Q: What does DFT (PBEsol) give for the Ag-Cu-Sn compound AgCu2Sn (Amm2, #38) ((100)-plane biaxial strain: +1.5%)?
A: The maximum first-shell Cu–neighbour separation r_max is 3.134 angstrom.

Q: What does DFT (PBE) give for CdZn5S4Se2 (P3m1, #156) (under uniaxial strain of +0.8% in the [1-100] direction)?
A: The mean ε_trans is -0.227 %.

Task: estimate the DFT (r2SCAN) result for a free-standing 2D crystal of manganese titanium chloride (MnTiCl6).
Answer: IP 6.76 eV

Task: estimate the PET-OMat-S (machine-learned potential) result for ordered Sn0.25Si0.75O2 (C2/m, #12) ((010)-plane biaxial strain: +2%).
Answer: E_strained − E_unstrained 8.286 meV per atom and average in-plane stress (σ_xx + σ_yy)/2 (tensile > 0) 6.856 GPa

Measurements on Nb2O5 (C2/c) find a volume of 11.91 Å³/atom (diffraction).
Task: estimate the DFT (PBEsol) result for Nb2O5 (diniobium pentoxide) (I4/mmm, #139).
Answer: average volume per atom 18.8 Å³ per atom

Q: What does HSE06@PBE give for sodium niobium tungsten oxide (NaNbWO6) (Imma, #74)?
A: The calculated E_g (direct) is 4.698 eV.

Task: estimate the DFT (PBEsol) result for TaVCN (P3m1).
Answer: B_0 322 GPa

Q: What does DFT (PBEsol) give for a free-standing 2D crystal of VSe2 (vanadium(IV) selenide) (remark: doubtful)?
A: The net magnetization is 0.20 μ_B/atom.

Task: estimate the GW (G0W0 from PBE) result for perovskite potassium trifluoromagnesate (under uniaxial strain of +1.5% in the [110] direction).
Answer: calculated E_g (direct) 11.58 eV

Task: estimate the PET-OMAD-S (machine-learned potential) result for ordered Sn1.5Ge0.5C (I-4m2, #119).
Answer: lowest ω_opt(Γ) (< 0 if imaginary) 77.88 cm^-1

Task: estimate the DFT (PBE) result for lanthanum platinum oxide (La4Pt3O10) (I4/mmm, #139).
Answer: calculated electronic band gap 0.00 eV

Task: estimate the DFT (PBE) result for the W-Nb compound WNb3 (P4/mmm, #123).
Answer: density of states within about 0.2 eV of the Fermi energy 1.139 states/eV per atom, mean carrier speed at the Fermi energy 5.390 10⁵ m/s, isotropic shear modulus μ (Hill approximation) 38.39 GPa, modulus of elasticity (Hill average) 108.3 GPa, stiffness matrix element C11 251.1 GPa and stiffness matrix element C12 197.2 GPa